formula & symmetry & system & experimental value & functional & remark & result \\
\hline
Li2BeGeO4 & I-4 & - & - & HSE06 & - & calculated smallest direct gap 6.53 eV; calculated band gap in the presence of spin-orbit coupling 6.53 eV \\
Cu2La2Sn & No. 65 & - & - & r²SCAN & - & net spin moment 0.00 μ_B/atom \\
In5Mg7 & No. 12 & - & - & r²SCAN & - & crystallographic density Dx 4.46 g/cm^3; energy relative to competing phases 46 meV/atom; energy of cohesion 2.08 eV atom⁻¹; N(EF) 0.38 per eV per atom \\
Bi2SrZn & No. 139 & - & - & PBEsol & - & K0 37 GPa \\
CuGaSeTe & No. 24 & - & CuGaSeTe (I-42d): band gap 1.4 eV (film, optical transmittance and reflectance) & HSE06 & - & calculated band-gap energy 1.23 eV \\
BiSbTe3 & No. 10 & copper in an interstitial position (Cu_i) & - & the study of a defect (r²SCAN+rVV10, against HSE06's band edges) & - & defect formation energy for a midgap Fermi level, minimized over the allowed atomic chemical potentials 0.58 eV; midgap interstitial formation energy E_form relative to the elemental phase 0.58 eV \\
La4Ga6O15 & Ima2 & ion: Li, by: interstitial, directions: 1 & - & HSE06 (on a learned potential's structures, which DFT didn't relax again where its forces were small, with any size correction from that potential's own relaxations, and in HSE06's lattice) & - & lithium interstitial migration energy along the most favorable pathway (HSE06) 1.169 eV \\
Se4Tl3V & No. 217 & - & - & r²SCAN, averaged at 300 K, over all directions & - & average hole effective mass 1.58 m₀ \\
CaV4O10 & P-1 & - & - & r²SCAN+U & - & G 43 GPa; E 113 GPa \\
GaLa2Pt3Si4 (101) surface & No. 115 & - & - & r²SCAN & - & surface energy σ 1.41 J/m^2 \\
AgC6N5H4 & No. 2 & - & - & r²SCAN+rVV10 & - & net spin moment 0.00 μ_B/atom \\
Cu2SeSnTe2 & No. 44 & - & - & RPBE & +0.07 eV on another face & E_ads(H) from RPBE 0.49 eV \\
YMg7Ni16O32 & I-42m & - & - & r²SCAN+U & - & formation enthalpy -1.60 eV atom⁻¹ \\
Bi2CaRh & No. 129 & - & - & r²SCAN+rVV10, harmonic & - & minimum optical phonon frequency at q = 0 (r2SCAN, imaginary given as negative) 37 cm^-1; r2SCAN wavenumber of the highest optical mode at Γ excluding the non-analytical term 175 cm^-1; min. cell-doubling phonon freq. (r2SCAN, imaginary as negative) 23 cm^-1; largest imaginary phonon frequency (r2SCAN, given as negative, 0 if none) 0 cm^-1; max. phonon freq. (r2SCAN) 179 cm^-1; r²SCAN mean phonon frequency 109 cm^-1 \\
AcS & No. 225 & - & - & r²SCAN & - & G 37 GPa; E 97 GPa \\
Ba2InTe5Y & No. 36 & - & - & r²SCAN+rVV10 & - & crystallographic density Dx 5.68 g/cm^3; energy relative to competing phases -10 meV/atom; energy of cohesion 4.23 eV atom⁻¹ \\